First-principles data

NiCuSb₂ (Pnnm) by DFT-r2SCAN -> mean atomic volume 18 Å³ per atom [observed: NiCuSb2 (P-3m1): volume = 18.26 Å³/atom (diffraction)]
Ti4Ta2Sn3C4 (P63/mmc) by DFT-r2SCAN -> theoretical energy gap 0.0 eV
Li₄P₂Se₆ (C2/m) by DFT-HSE06 -> theoretical minimum direct band gap 2.77 eV, bandgap calculated with spin–orbit coupling (SOC) 2.65 eV
Na₆Mg₂Al₂HfSnO₁₂ (10-2) surface (C2) by DFT-r2SCAN -> surface energy σ 0.9 J/m²
Sc₁₁V₄O₂₅ (P1) by r2SCAN+U -> ρ 4.16 g cm⁻³, signed distance to the hull of all other phases (positive above) 36 meV/atom
La₄BiAs₃ (I4/mmm) by r2SCAN+rVV10 -> formation energy from the elements -1.7 eV per atom
ScMoGe (Pnma) by phonons alone in PBEsol, at 300 K -> electron mean free path λ (300 K) 6.5 nm
TaRh₆In₅ (P2/m) by DFT-r2SCAN -> K0 178 GPa
Mo₂₆Sn (Im-3m) by DFT-r2SCAN -> mean atomic volume 16 Å³ per atom
CoGaAl₂ (P4₂/mnm) by r2SCAN+rVV10 -> formation energy from the elements -0.3 eV per atom
Rh₁₆(BO₃)₁₅(NO₃) (R3) by B3LYP -> formation energy from the elements -1.7 eV per atom
Ag14As (C2/m) by DFT-r2SCAN -> formation energy from the elements 0.0 eV per atom
SnV₄O₁₂ (C2) by HSE06 (on a learned potential's structures, which DFT didn't relax again where its forces were small, with any size correction from that potential's own relaxations, and in HSE06's lattice) -> HSE06 diffusion barrier for interstitial copper along the most favourable path 0.94 eV
RbBaHf6N9 (P312) by DFT-r2SCAN -> G 79 GPa, Young's modulus of elasticity 201 GPa
CuBe₃AlO₅ (10-11) surface (R-3m) by r2SCAN+U (remark: may be polar) -> surface energy σ 1.6 J/m²
Ba₂Nb₂O₅N (I4/mmm) by DFT-r2SCAN -> K0 189 GPa